DFT results

PBEsol run on hexagonal Ba2Hf2P3Cl3 [P-6m2, No. 187], (0001) biaxial strain, ε = -4.5% finished: volume = 22.2 Å³/atom
PET-OMat-S+D3(BJ) (machine-learned potential) run on SnHgSe2 [Cm] finished: volume = 26.7 Å³/atom
PBEsol run on Y3Sc2GaN6 [P3m1] finished: volume = 12.4 Å³/atom
SevenNet-l3i5 (machine-learned potential) run on cubic TiNbCo4 [F-43m, No. 216], (001) biaxial strain, ε = +0.75% finished: volume = 12.6 Å³/atom
PBEsol run on MgAl [P4/mmm] finished: volume = 18.9 Å³/atom
r2SCAN run on PtGe4 [Ccce] finished: volume = 17.8 Å³/atom
revPBE run on galena (lead(II) sulfide), -1.2% strain applied along the [001] axis finished: volume = 27.7 Å³/atom [experiment: unstrained PbS (Fm-3m): volume 25.86 Å³/atom (120 K, diffraction)]
PBE+D3(BJ) run on trigonal InGa3TeSe3 [P3m1, No. 156], +2% strain applied along the [11-20] axis finished: volume = 27.3 Å³/atom
LDA run on cubic LiRuIn2 [Fm-3m, No. 225], (110) biaxial strain, ε = +3% finished: volume = 16.8 Å³/atom [experiment: unstrained LiRuIn2 (Fm-3m): volume 16.69 Å³/atom (diffraction)]
PBE run on rhombohedral InAlO3 [R3c, No. 161], (0001) biaxial strain, ε = +0.5% finished: volume = 10.6 Å³/atom
GFN1-xTB (tight binding) run on rhombohedral In5P4Sb [R3m, No. 160], (11-20) biaxial strain, ε = -2% finished: volume = 27.1 Å³/atom
PBE run on tetragonal SrCa2F6 [I4/mmm, No. 139], (001) biaxial strain, ε = -2% finished: volume = 14.4 Å³/atom
PBEsol run on rhombohedral SrAl2TiO6 [R32, No. 155], at 6 gigapascals finished: volume = 9.7 Å³/atom
PET-OMAD-S (machine-learned potential) run on tetragonal Hf2Rh [I4/mcm, No. 140], (100) biaxial strain, ε = +1% finished: volume = 18.9 Å³/atom
PBEsol run on orthorhombic Hf3TiO8 [Pmmm, No. 47] finished: volume = 10.2 Å³/atom
PBEsol run on Mo3Al8 [C2/m], -1% uniaxial strain along [010] finished: volume = 14.8 Å³/atom
SevenNet-l3i5+D3(BJ) (machine-learned potential) run on Mo2Se3Te [P3m1] finished: volume = 21.0 Å³/atom
PBE+D3(BJ) run on Ga2AsSb [P3m1], +1% biaxial strain in the (0001) plane finished: volume = 26.3 Å³/atom
LDA run on tetragonal BaCaTi2O6 [P4/mmm, No. 123], (110) biaxial strain, ε = -1.2% finished: volume = 11.5 Å³/atom
SevenNet-l3i5 (machine-learned potential) run on cubic SrLi [Pm-3m, No. 221] finished: volume = 38.3 Å³/atom
LDA run on antifluorite magnesium plumbide finished: volume = 25.6 Å³/atom [experiment: volume 26.38 Å³/atom (293 K, diffraction)]
optB88-vdW run on NbSbCl [R3m] finished: volume = 23.6 Å³/atom
PBE run on monoclinic NaAgGa2S4 [C2/m, No. 12], at 1 gigapascals finished: volume = 18.6 Å³/atom
PET-MAD-S 1.6 (machine-learned potential) run on orthorhombic Li2Ba2PAs [Pmm2, No. 25] finished: volume = 26.3 Å³/atom
GFN1-xTB (tight binding) run on wurtzite GaP [P63mc] finished: volume = 22.5 Å³/atom [experiment: GaP (F-43m): volume 20.24 Å³/atom (diffraction)]
MACE-MPA-0 (machine-learned potential) run on tetragonal CaAu2ZrSe4 [I-4m2, No. 119] finished: volume = 24.8 Å³/atom
PBE run on orthorhombic TaNbN2 [Ama2, No. 40], (100) biaxial strain, ε = -0.8% finished: volume = 10.8 Å³/atom
PBEsol run on SnSi5C6 [C2], +2.4% biaxial strain in the (100) plane finished: volume = 11.6 Å³/atom
PET-OMat-S+D3(BJ) (machine-learned potential) run on half-Heusler HfNiSi, at 8 gigapascals finished: volume = 14.9 Å³/atom
PET-OMAD-S (machine-learned potential) run on löllingite-type ruthenium diarsenide finished: volume = 16.6 Å³/atom [experiment: volume 16.61 Å³/atom (diffraction)]
PET-OMat-S+D3(BJ) (machine-learned potential) run on monoclinic H3InO3 [P2_1/c, No. 14] finished: volume = 9.5 Å³/atom
PET-OMat-S (machine-learned potential) run on orthorhombic Co3PdB2 [Fmm2, No. 42], +1.5% strain applied along the [001] axis finished: volume = 9.6 Å³/atom